Simulation summary

delafossite AuAlO₂ [R3̄m], initial symmetry C2/m by PBEsol => E_form -2.0 eV/atom
HfZrTiN3 [P3m1], -0.75% biaxial strain in the (0001) plane by PBE => atomic volume 11 A^3/atom
hexagonal WReS₄ [P6̄m2] by PBE+D3(BJ) => ρ_calc 8.055 g/cm^3, average nearest-neighbour interatomic distance 2.401 angstrom, a-axis length 3.147 angstrom, c-axis lattice parameter 11.98 angstrom, mean distance between the rhenium site and the 6 closest atoms 2.395 angstrom
monoclinic W₃Re [P2/m] by PBE => atomic volume 16 A^3/atom
indium antimonide (InSb) by r²SCAN => Voigt–Reuss–Hill shear modulus 22.59 GPa, modulus of elasticity (Hill average) 57.84 GPa, stiffness matrix element C11 64.09 GPa, stiffness matrix element C12 33.82 GPa, stiffness matrix element C44 29.54 GPa, Poisson's ratio (Voigt–Reuss–Hill average) 0.280; vs lab value: shear modulus 23 GPa (isotropic average), Young's modulus 61.9 GPa (zincblende, isotropic polycrystal average), C11 67.2 GPa (ZnS type, single crystal, adiabatic), C12 36.7 GPa (single crystal, 298 K, adiabatic), C44 30.2 GPa (ZnS type, single crystal, adiabatic), Poisson's ratio 0.298 (isotropic average of measured elastic constants)
GaAl3N4 [Pm] by PBE => atomic volume 11 A^3/atom
Hg4S2SeTe [Pmmm] by PBEsol => atomic volume 23 A^3/atom
tetragonal ordered CdS₀.₅Se₀.₅ [P4/mmm] by r²SCAN+D4 (remark: without LO-TO splitting) => highest phonon wavenumber at q = 0 (without LO–TO splitting) 209 cm⁻¹
HfSnS₄, free-standing 2D crystal by HSE06@PBE => ionization potential 7.2 eV
monoclinic W₃Ge₂Si₄ [Cm], under an applied pressure of 4 GPa by r²SCAN => longest Si bond length in the first coordination shell 2.690 angstrom, ΔV/V0 -1.758 %
orthorhombic calcium manganite, FM state by r²SCAN => E_form -2.6 eV/atom; vs lab value: CaMnO3 (Pnma): formation enthalpy -1238 kJ/mol (powder)
rhombohedral NaGaSeTe [R3m] by rev-vdW-DF2 => density of states N(E) averaged over approximately EF ± 0.2 eV 0.835 states/eV per atom, mean Fermi velocity ⟨vF⟩ 3.594 10⁵ m/s
monoclinic ordered Sc₀.₈₇₅In₀.₁₂₅N [C2/m], (010) plane strained biaxially by +0.5% by r²SCAN+D3(BJ)-ATM => computed minimum direct band gap 0.817 eV
hexagonal CoNiP by LDA (remark: doubtful) => density of states N(E) averaged over approximately EF ± 0.2 eV 0.603 states/eV per atom
hexagonal WSTe [P6̄m2] by PBE+D3(BJ) => E_form -0.4 eV/atom
tetragonal ordered Hf₀.₅Zr₀.₅O₂ [I4₁/a] by PBE => conduction-band effective mass 0.87 m_e